Computed values

monoclinic CuAg3Cd2I8 (C2)
functional: PET-OMat-S (machine-learned potential)
volume: 38.8 Å³/atom

beta-ZrMo2O8
functional: r2SCAN meta-GGA
volume: 13.1 Å³/atom
expt.: volume 13.00 Å³/atom (diffraction)

orthorhombic BaSrZn4AlSn3 (I2_12_12_1)
functional: DFT (PBEsol)
volume: 23.2 Å³/atom

tetragonal B4P3As (I-42m)
functional: PET-OMat-S (machine-learned potential)
volume: 12.3 Å³/atom